Calculated properties

crystal & space group & system & method & volume [Å³ per atom] & expt. \\
\hline
Mg2Zn2S3Se & P3m1 & - & ωB97X & 22 & - \\
ZrTe & P4/nmm & under biaxial strain of -1.2% in the (001) plane & vdW-DF3-opt1 & 24 & unstrained ZrTe (P-6m2): volume = 23.63 Å³/atom (diffraction) \\
PdLaSi & P-6m2 & +2.4% uniaxial strain parallel to [1-100] & AM05 & 22 & - \\
Pt6Mg2B & Fm-3m & - & GGA-PBEsol & 14 & - \\
ZrNi6Al & P4/mmm & +3% biaxial strain in the (110) plane & EAM (force field) & 13 & - \\
AgIrS2 & R-3m & - & GGA-PBEsol & 17 & - \\
Pb2SBr2 & R-3m & - & r2SCAN+rVV10 & 31 & - \\
Ba2CaB2O6 & R-3m & - & r²SCAN & 14 & Ba2CaB2O6 (C2/m): volume = 13.76 Å³/atom (diffraction) \\
AuCs2Br & Cmcm & - & r²SCAN & 45 & - \\
BiSnCu & P63mc & 4 GPa & LAK & 25 & - \\
GeAs2Te4 & R-3m & -2.4% uniaxial strain parallel to [1-100] & rVV10 & 29 & - \\
In2RbKAs2O & Cm & - & GGA-PBEsol & 26 & - \\